Computed values

[r2SCAN meta-GGA] LiNbO3-type FeO3Ti, at a pressure of 5 GPa: largest local magnetic moment (spin contribution) = 3.744 μ_B; vs expt.: FeO3Ti (R-3) at ambient pressure: ordered moment 4 μB (for Fe, approximate, neutron diffraction)
[HSE06 hybrid DFT] O6PbRu2Sr in Pmma, 33% unlike-species pairs, Pmma ordering: largest local magnetic moment (spin contribution) = 1.168 μ_B
[r2SCAN meta-GGA] ordered MnSe0.5Te0.5 in P-6m2, ε_biax = +1% in the (11-20) plane: largest local magnetic moment (spin contribution) = 4.163 μ_B
[revTPSS] GeMn3 in P63/mmc: largest local magnetic moment (spin contribution) = 1.658 μ_B; vs expt.: ordered moment 2.4 μB (D0_19, for Mn, 77 K, composition Mn3.4Ge)
[PBE+U] C3Eu2Fe17 in R-3m: largest local magnetic moment (spin contribution) = 6.690 μ_B
[GGA-PBE] FeNi5O6 in C2/m (remark: not the ground state): largest local magnetic moment (spin contribution) = 3.591 μ_B
[GGA-PBEsol] Tl2MnGeTe4 in I-42m, +2.4% biaxial strain in the (001) plane, other dimensions held: largest local magnetic moment (spin contribution) = 3.972 μ_B, energy difference ΔE with respect to the unstrained lattice = 4.644 meV per atom, average of the two in-plane principal stresses (tension taken as positive) = 1.166 GPa
[HSE06 hybrid DFT] cubic perovskite barium ruthenium trioxide in Pm-3m: largest local magnetic moment (spin contribution) = 1.128 μ_B
[PBE0] CaMnSb2 in I4/mmm, at a pressure of 8 GPa: largest local magnetic moment (spin contribution) = 4.155 μ_B
[GGA-PBE] B6Co21Ti2 in Fm-3m: largest local magnetic moment (spin contribution) = 1.590 μ_B
[PBE+U] SrSb2Cr2O8 in R-3: largest local magnetic moment (spin contribution) = 2.940 μ_B
[RPBE] NbO6RuSr2 in I4/m: largest local magnetic moment (spin contribution) = 0.592 μ_B
[GGA-PBEsol] tricobalt tetraoxide (Co3O4) in Fd-3m (remark: not the ground state): largest local magnetic moment (spin contribution) = 2.278 μ_B; vs expt.: ordered moment 3.02 μB (normal spinel, for Co)
[LDA (VWN)] VBr2 in P-3m1, on the lattice of VI2: largest local magnetic moment (spin contribution) = 2.605 μ_B
[GGA-PBEsol] CoO5SrY2 in Immm, AFM, alternating (110) planes: largest local magnetic moment (spin contribution) = 2.115 μ_B, total energy with respect to the ferromagnetically initialised solution = 214.4 meV per Co atom
[GGA-PBE] sodium ferrite (NaFeO2) in C2/m, under biaxial strain of +1% in the (100) plane, other dimensions fixed: largest local magnetic moment (spin contribution) = 3.822 μ_B, energy difference ΔE with respect to the unstrained lattice = 1.447 meV per atom, average of the two in-plane principal stresses (tension taken as positive) = 2.424 GPa; vs expt.: unstrained NaFeO2 (β, Pna21): ordered moment 4.2 μB (for Fe, 290 K)
[r2SCAN meta-GGA] CdMnTe2 in I-42d: largest local magnetic moment (spin contribution) = 4.328 μ_B
[PBE+U] MnTaF6 in P42/mcm: largest local magnetic moment (spin contribution) = 4.670 μ_B
[GGA-PBEsol] nickel monoxide (NiO) in R-3m, ε_biax = +3% in the (11-20) plane: largest local magnetic moment (spin contribution) = 1.276 μ_B, energy difference ΔE with respect to the unstrained lattice = 13.95 meV per atom, average of the two in-plane principal stresses (tension taken as positive) = 8.482 GPa; vs expt.: unstrained NiO (rhombohedral, R-3m): ordered moment 2 μB (for Ni, neutron diffraction)
[GGA-PBE] Co3S2Sn2 in R-3m, ferromagnetic: largest local magnetic moment (spin contribution) = 0.357 μ_B; vs expt.: Co3S2Sn2 (rhombohedral shandite-type, kagome Co layers, R-3m): ordered moment 0.32 μB (single crystal, for Co, 2 K, bulk magnetization)
[GGA-PBEsol] vanadium(IV) oxide (VO2) in I4/m, at a pressure of 15 GPa: largest local magnetic moment (spin contribution) = 0.980 μ_B
[GGA-PBEsol] CoZnSiO4 in Imma, -2% biaxial strain in the (100) plane: largest local magnetic moment (spin contribution) = 2.473 μ_B, energy difference ΔE with respect to the unstrained lattice = 9.593 meV per atom, average of the two in-plane principal stresses (tension taken as positive) = -7.752 GPa
[HSEsol] NbO4V in Pc, ε_biax = +1.6% in the (001) plane: largest local magnetic moment (spin contribution) = 1.805 μ_B
[GGA-PBEsol] Ge2MoCrTe6, sheet, -1% biaxial strain in its plane: largest local magnetic moment (spin contribution) = 3.197 μ_B
[GGA-PBE] B2CrW2 in Pnnm: largest local magnetic moment (spin contribution) = 0.000 μ_B
[GGA-PBE] lead ferrotantalate (Pb2FeTaO6) in P4/mmm, fixed Ba2FeTaO6 cell: largest local magnetic moment (spin contribution) = 3.629 μ_B; vs expt.: unstrained Pb2FeTaO6 (alloy, R3m): ordered moment 3.08 μB (for Fe, 10 K, neutron powder diffraction)
[r2SCAN meta-GGA] CdNi3O8Zn4 in P3m1: largest local magnetic moment (spin contribution) = 1.660 μ_B
[vdW-DF2] CrInO3 in R3c, ε_biax = -1% in the (10-10) plane: largest local magnetic moment (spin contribution) = 2.799 μ_B; vs expt.: unstrained CrInO3 (Pnma): ordered moment 2.5 μB (for Cr, 1.5 K, neutron powder diffraction)
[PBE+U] ordered Rb0.5K0.5CoF3 in P4/mmm: largest local magnetic moment (spin contribution) = 2.770 μ_B
[GGA-PBE] Ni3TeO6 in R3, spins ferromagnetic: largest local magnetic moment (spin contribution) = 1.690 μ_B; vs expt.: Ni3TeO6 (R3): ordered moment 1.93 μB (for Ni, 1.5 K, neutron powder diffraction)
[GGA-PBEsol] Br6FeMn in R3: largest local magnetic moment (spin contribution) = 3.560 μ_B
[PBEsol+U] FeNbO6Pb2 in Fm-3m, ferromagnetic: largest local magnetic moment (spin contribution) = 4.237 μ_B; vs expt.: PbFe0.5Nb0.5O3 (alloy, rhombohedral perovskite, R3): ordered moment 2.55 μB (polycrystal, for Fe, 4.2 K, neutron diffraction)